Benchmark for paratellurite (TeO2)

C33
- expt.: 106 GPa (paratellurite, single crystal, constant electric field)
- calculated, GGA-PBEsol: 117.2 GPa
- calculated, MACE-MPA-0 (machine-learned potential): 72.35 GPa
- calculated, r²SCAN: 89.7 GPa

Band gap
- expt.: 3.69 eV (powder, 295 K, diffuse reflectance)
- expt.: 3.75 eV (optical gap, α)
- expt.: 3.5 eV (optical gap)
- expt.: 3.58 eV (powder, 295 K, diffuse reflectance)
- calculated, LDA: 2.87 eV
- calculated, AM05: 2.87 eV
- calculated, GGA-PBE: 2.80 eV
- calculated, HSE03: 3.70 eV
- calculated, GW (G₀W₀@PBE): 3.91 eV
- calculated, evGW0, on the r2SCAN structure: 4.74 eV
- calculated, HSE: 4.15 eV
- calculated, optB86b-vdW: 2.88 eV
- calculated, HISS: 4.65 eV
- calculated, GGA-PBEsol: 2.82 eV
- calculated, r2SCANh: 4.16 eV
- calculated, r²SCAN: 3.43 eV
- calculated, SCAN: 3.30 eV
- calculated, GW (G₀W₀@r2SCAN): 4.56 eV

Density
- expt.: 6 g/cm³ (paratellurite, 293 K)
- expt.: 5990 kg/m³, or 5.99 g/cm³ (tetragonal 422)
- calculated, HSE06+D3: 6.17 g/cm³
- calculated, HSE: 5.75 g/cm³
- calculated, r²SCAN: 5.86 g/cm³
- calculated, r2SCAN+rVV10: 6.06 g/cm³
- calculated, r2SCAN+U: 5.86 g/cm³
- calculated, r2SCAN+D4: 6 g/cm³
- calculated, HSEsol: 6.12 g/cm³
- calculated, GGA-PBE: 5.612 g/cm³
- calculated, GGA-PBEsol: 6.125 g/cm³
- calculated, r2SCAN+U+rVV10: 6.06 g/cm³

C11
- expt.: 55.7 GPa (single crystal)
- expt.: 56 GPa (paratellurite, single crystal)
- calculated, r²SCAN: 52.1 GPa
- calculated, GGA-PBEsol: 58.65 GPa
- calculated, MACE-MPA-0 (machine-learned potential): 47.99 GPa

Debye temperature
- expt.: 231.9 K (single crystal, 303 K, from elastic constants, resonant ultrasound elastic constants)
- expt.: 250.5 K (tetragonal, 293 K, from elastic constants, Hill average of measured single-crystal constants)
- calculated, r²SCAN: 250 K

Young's modulus
- expt.: 45 GPa
- calculated, GGA-PBEsol: 71.48 GPa
- calculated, HSE: 61 GPa
- calculated, r²SCAN: 52 GPa
- calculated, MACE-MPA-0 (machine-learned potential): 57.99 GPa